Task: estimate the DFT-HSE06 result for Zn$_3$WN$_4$ (#121).
Answer: computed band gap 3.29 eV
Experimentally, Zn3WN4 (Pmn21) has a band gap of 4.0 eV (powder, diffuse reflectance).

Q: What does DFT-r2SCAN give for RbTaSCl$_4$ (#5) (remark: without LO-TO splitting)?
A: The top optical phonon is 500 cm-1.